First-principles data

formula; space group; system; method; remark; result; measured
ScInAlN3; P3m1; (0001)-plane biaxial strain: +2%; HSE06; -; theoretical band gap 2.94 eV; -
MgZnO2; P3m1; (0001)-plane biaxial strain: +2.4%; rigid-ion Morse (force field); -; "energy relative to the unstrained cell 4.757 meV/atom; mean in-plane stress, positive in tension 1.813 GPa"; -
carborundum; P-6m2; -2% axial strain in the [1-100] direction; r2SCAN+rVV10; -; lowest optical phonon at the zone centre (negative if imaginary) 58.60 cm⁻¹; -
K2SnGeCl6; P4/mmm; at 2 GPa; PBEsol; -; volume 28.4 Å³ per atom; -
Ga4SSe2Te3; -; 2D sheet; PBE; -; "mean distance to the nearest neighbour 2.497 Å; height between the outermost atoms 6.613 Å; lattice constant a 3.977 Å; lattice constant b 7.021 Å; mean distance from the Ga site to its 6 nearest neighbours 2.886 Å"; -
Ga3Al3As2Sb4; Cm; (100)-plane biaxial strain: -0.8%; r2SCAN; -; volume 26.6 Å³ per atom; -
Bi3GaSe3Te3; -; 2D sheet; LDA; -; electron affinity 5.23 eV; -
ferroelectric lithium metatantalate; -; -; PBEsol; doubtful; lattice constant c 13.78 Å; a = 5.159, c = 13.745 Å (powder XRD)
PtGa; P213; -; PBE; -; theoretical band gap 0.00 eV; band gap 0 eV (B20, a metal, no gap)
HgZn3S4; P-4m2; (001)-plane biaxial strain: +1.2%; HSE06@PBE; -; theoretical smallest direct gap 2.266 eV; -
NiAs-type SnCu; -; +0.75% axial strain in the [0001] direction; PBEsol; -; theoretical band gap 0.00 eV; -
Ti2CSe2; I4/mmm; -; rVV10; -; volume 19.8 Å³ per atom; -
wurtzite indium mononitride; P6_3mc; (10-10)-plane biaxial strain: -2%; MS2; -; "energy relative to the unstrained cell 8.764 meV/atom; mean in-plane stress, positive in tension -4.287 GPa"; -
NaTlO; P6_3mc; -; PBEsol; -; volume 19.8 Å³ per atom; -
CuAlTe2; P3m1; -2% biaxial strain in the (0001) plane; PBEsol; -; volume 26.3 Å³ per atom; -
Cr2O3; R-3c; -; PBEsol; doubtful; theoretical smallest direct gap 1.566 eV; Cr2O3 (corundum, R-3c): smallest direct gap 3.2 eV (film, 300 K, UV-Vis-IR absorption)
WMo3S7Te; P3m1; +2% (0001) biaxial strain, out-of-plane dimension fixed; HSE06@PBE; -; theoretical smallest direct gap 1.471 eV; -
Y2Mn2AlSb; Amm2; -; LDA (VWN); -; "density of states within about 0.2 eV of the Fermi level 1.334 states/eV per atom; spin polarisation near the Fermi level -27.14 %; largest spin moment on one atom 2.615 μB"; -
InCrO3; R3c; (11-20)-plane biaxial strain: -1%; LDA; -; theoretical band gap 0.64 eV; -
AlSiGeTaO8; I-4m2; +0.5% biaxial strain in the (001) plane; r2SCAN; doubtful; hole mass (harmonic mean over directions) 1.441 m_e; -
In3GaSb4; R3m; uniaxial [0001] strain of +2.25%, laterally clamped; PBE; -; "energy relative to the unstrained cell 3.810 meV/atom; uniaxial stress, positive in tension 1.574 GPa"; -
silicon(IV) oxide; Pna2_1; -; rigid-ion Morse (force field); doubtful; volume 15.1 Å³ per atom; SiO2 (P3221): volume 12.57 Å³/atom (diffraction)
AgCu3Ni2Sn2; Pmm2; uniaxial [100] strain of +1.5%, laterally clamped; vdW-DF-C09; -; density of states within about 0.2 eV of the Fermi level 0.466 states/eV per atom; -
SnGe; P6_3mc; P = 4.5 GPa; PBEsol; doubtful: it includes the strain energy of another functional's geometry; enthalpy relative to the zinc blende structure 15.80 meV/atom; -
InAlPAs; Pmm2; (001)-plane biaxial strain: -4.5%; PBEsol; -; volume 23.0 Å³ per atom; -
GeSiO4; F-43m; -; B3LYP; -; theoretical smallest direct gap 6.511 eV; -
WMoS4; -; sheet; PBE; doubtful: it includes the strain energy of another functional's geometry; formation energy -0.67 eV per atom; -
KLaTi2O6; P4/mmm; (001)-plane biaxial strain: +1.2%; PBEsol; -; "lowest optical phonon at the zone centre (negative if imaginary) -125.0 cm⁻¹; mean electronic relative permittivity 6.495; long-wavelength refractive index (mean over directions) 2.549"; -
Sc3GaO6; R3; at the lattice parameters of In3GaO6; PBEsol; -; theoretical smallest direct gap 4.059 eV; -
cubic lead(II) zirconate; -; -; PBE; doubtful: it includes the strain energy of another functional's geometry; formation energy -2.43 eV per atom; -
Mg2Hg2S3Se; R3m; -; PBE; -; electron effective mass 0.09 electron masses; -
berndtite (stannic sulfide); P-3m1; -; optB88-vdW; -; theoretical band gap 1.14 eV; band gap 2.34 eV (indirect absorption edge at 5-300 K)